Simulation summary

We ran DFT-PBEsol on orthorhombic Cu$_6$GaPb (space group Pmm2) (-3% strain applied along the [100] axis) and found that its volume is 13.6 Å³/atom.
Experiment gives BaO14P4V2 (C2/c) a volume of 12.52 Å³/atom (diffraction). We ran PBE+U on beta-BaO$_{14}$P$_4$V$_2$ and found that its volume is 14.2 Å³/atom.
In the lab, KNbO3 (Amm2) shows a volume of 12.94 Å³/atom (diffraction). When KNbO3 (space group Amm2) is calculated with PET-OMat-S (machine-learned potential), the volume is 13.7 Å³/atom.
We ran SevenNet-0 (machine-learned potential) on orthorhombic lutetium scandium oxide (space group Pnma) and found that its volume is 12.1 Å³/atom.
We ran MACE-MPA-0 (machine-learned potential) on monoclinic CoH$_2$O$_5$Se (space group C2/c) and found that its volume is 11.2 Å³/atom.
Experiment gives KF (Fm-3m) at ambient pressure a volume of 19.11 Å³/atom (diffraction). We ran optB88-vdW on cubic potassium fluoride (space group Fm-3m) (under 8 GPa) and found that its volume is 16.2 Å³/atom.
As measured, Co2Ti (Fd-3m) has a volume of 12.55 Å³/atom (diffraction). We ran PET-OMat-S (machine-learned potential) on C15 Co$_2$Ti and found that its volume is 12.2 Å³/atom.
We ran GFN1-xTB (tight binding) on orthorhombic AlGaInP$_3$ (space group Imm2) and found that its volume is 23.1 Å³/atom.
When cubic CGe$_7$ (space group P-43m) (ε$_{biax}$ = -1.5% in the (001) plane) is calculated with DFT-PBEsol, the volume is 19.5 Å³/atom.
We ran DFT-PBEsol on Ni2MnGa (space group Fm-3m) and found that its volume is 11.7 Å³/atom.
We ran DFT-PBEsol on AgY3S3TeSe (space group P-6) and found that its volume is 36.1 Å³/atom.
When monoclinic AlN$_8$ScY$_6$ (space group P2/m) is calculated with PET-MAD-S 1.6 (machine-learned potential), the volume is 13.5 Å³/atom.
When Na2H8AsPO10 (space group Pm) (at 3 GPa) is calculated with DFT-PBEsol, the volume is 9.2 Å³/atom.
Measurements on unstrained SiO2 (P41212) find a volume of 14.36 Å³/atom (301 K, diffraction). When alpha-cristobalite SiO2 (space group P43212) (-2% uniaxial strain along [110]) is calculated with non-SCC DFTB (tight binding), the volume is 13.2 Å³/atom.
Experiment gives unstrained CdTe (F-43m) a volume of 34.01 Å³/atom (diffraction). We ran DFT-PBEsol on wurtzite cadmium(II) telluride (space group P6$_3$mc) (ε$_{biax}$ = -0.5% in the (0001) plane) and found that its volume is 34.0 Å³/atom.
We ran DFT-PBE on monoclinic GeO$_8$Si$_3$ (space group C2/m) and found that its volume is 8.4 Å³/atom.
We ran DFT-PBEsol on rhombohedral F$_3$HgSr (space group R3c) and found that its volume is 18.8 Å³/atom.
We ran DFT-r2SCAN on Mg3Sb2As2P2 (space group Cmm2) (+0.5% uniaxial strain along [010]) and found that its volume is 26.8 Å³/atom.
When trigonal GePb$_5$Sn$_2$ (space group P3m1) (-1.5% strain applied along the [0001] axis) is calculated with PET-OMat-S (machine-learned potential), the volume is 38.9 Å³/atom.
When hexagonal AlInO$_3$ (space group P6$_3$/mmc) is calculated with DFT (LDA), the volume is 10.6 Å³/atom.
When tetragonal CdMgTe$_2$ (space group P-4m2) is calculated with DFT-PBEsol, the volume is 33.8 Å³/atom.
When monoclinic As$_4$K$_2$S$_7$ (space group C2/c) is calculated with DFT-PBEsol, the volume is 24.3 Å³/atom.
In experiments on unstrained CuRhO2 (R-3m), the volume is 11.71 Å³/atom (diffraction). When delafossite CuRhO2 (space group R-3m) (-0.8% uniaxial strain along [1-100]) is calculated with DFT-PBEsol, the volume is 11.7 Å³/atom.
Measurements on BNaPt3 (P6/mmm) find a volume of 14.67 Å³/atom (diffraction). When hexagonal BNaPt$_3$ (space group P6/mmm) is calculated with SevenNet-0 (machine-learned potential), the volume is 15.2 Å³/atom.